Computed values

According to hybrid DFT (HSE06), rhombohedral scandium lead tin oxide Sc₂PbSnO₆ [R3] ((0001)-plane biaxial strain: +2%) has a calculated smallest direct gap of 3.445 eV, an energy relative to the unstrained cell of 10.15 meV/atom and a mean in-plane stress, positive in tension of 6.166 GPa.

According to CAM-B3LYP, orthorhombic rubidium gold iodide Rb₂AuI [Cmcm] has a calculated smallest direct gap of 4.171 eV, a shear modulus (Hill average) of 5.14 GPa, a Young's modulus (Hill average) of 13.14 GPa, a Poisson's ratio (Hill average) of 0.279, a longitudinal speed of sound in a polycrystal of 1.949 km/s and a transverse speed of sound in a polycrystal of 1.079 km/s.

At the TASK level, orthorhombic TiSi₃C₄ [Amm2] (uniaxially strained by +2.25% along [010]) shows a calculated smallest direct gap of 2.179 eV.

According to DFT (r2SCAN), orthorhombic Pb₂MgSSe₂ [Imm2] has a calculated smallest direct gap of 1.459 eV.

According to r2SCANh, zinc-blende gallium arsenide [F4̄3m] has a calculated smallest direct gap of 1.495 eV. As measured, GaAs (F-43m) has a band gap of 1.42 eV (cubic, direct).

At the hybrid DFT (HSE06) level, triclinic MgZnSeS [P1] (constrained to the MgCdSeS lattice) shows a calculated smallest direct gap of 2.384 eV.

At the hybrid DFT (HSE06) level, orthorhombic CN [Pnnm] shows a calculated smallest direct gap of 6.068 eV.

At the HSE03 level, tetragonal GeSi₃ [P4̄m2] (pressurized to 6 GPa) shows a calculated smallest direct gap of 0.966 eV.

According to GW (G0W0 from PBE), rhombohedral sodium magnesium mercury fluoride Na₂MgHgF₆ [R3] (+1% axial strain along [11̄00] at fixed cross-section) has a calculated smallest direct gap of 6.073 eV.

At the PBEsol0+SOC level, Cd2Mg5O7 [R3m] shows a calculated smallest direct gap of 2.218 eV.

According to GW (G0W0 from r2SCAN), rhombohedral KAsTe₂ [R3m] has a calculated smallest direct gap of 1.741 eV.

At the r2SCAN+D4 level, trigonal AgC2N3 [P3121] shows a calculated smallest direct gap of 3.589 eV.

According to mTASK, monoclinic mercury indium aluminum bromide Hg₂InAlBr₄ [Cm] has a calculated smallest direct gap of 2.615 eV.

At the hybrid DFT (HSE06) level, Al3BP3As [Pmm2] (+1.5% biaxial strain in the (001) plane, other dimensions held) shows a calculated smallest direct gap of 1.572 eV.

According to hybrid DFT (HSE06), Mg2SiO4 [Fd-3m] has a calculated smallest direct gap of 6.997 eV. Experiment gives Mg2SiO4 (forsterite, olivine, Pnma) a band gap of 8.8 eV (approximate).

According to r2SCANh, tetragonal cadmium zinc oxide CdZn₃O₄ [P4̄m2] (uniaxially strained by +0.5% along [001]) has a calculated smallest direct gap of 1.487 eV. In experiments on CdZn3O4 (alloy, P63mc), the band gap is 2.46 eV (film, near-band-edge luminescence).

At the hybrid DFT (HSE06) level, tetragonal Na₂HgSiS₄ [I4̄2m] (uniaxially strained by -1.5% along [110]) shows a calculated smallest direct gap of 2.834 eV, an energy relative to the unstrained cell of 1.119 meV/atom and a uniaxial stress, positive in tension of -0.989 GPa.

At the GW (G0W0 from PBE) level, orthorhombic ScGe₂NbO₆ [Amm2] shows a calculated smallest direct gap of 4.657 eV.

According to PBE0, orthorhombic In₅PAsSb₃ [Imm2] has a calculated smallest direct gap of 0.747 eV.

According to WC, MgGa2GeN4 [I-42m] (on the lattice of MgGa2SnN4) has a calculated smallest direct gap of 1.452 eV.

At the TPSSh level, BaSb2Al2O7 [R32] (+2.4% uniaxial strain along [11-20]) shows a calculated smallest direct gap of 4.374 eV.

According to hybrid DFT (HSE06), rhombohedral Al₄PAs₂Sb [R3m] (uniaxially strained by +1% along [0001]) has a calculated smallest direct gap of 1.347 eV.

At the DFT (r2SCAN) level, rhombohedral LaYO₃ (lanthanum yttrium oxide) [R3̄] shows a calculated smallest direct gap of 4.910 eV.

At the GW (G0W0 from r2SCAN) level, Al2S3 [Pbcn] (on the lattice of Ga2S3) shows a calculated smallest direct gap of 3.941 eV. In the lab, unstrained Al2S3 (α, P61) shows a band gap of 4.1 eV (300 K).